Q: What does DFT (LDA) give for a two-dimensional crystal of MoSe2 (molybdenum diselenide) (space group P21/m, #11) (4 layers)?
A: The work function is 5.37 eV.
Experimentally, MoSe2 (hexagonal monolayer, P63/mmc) has a work function of 4.35 eV (monolayer, film, 300 K, UPS).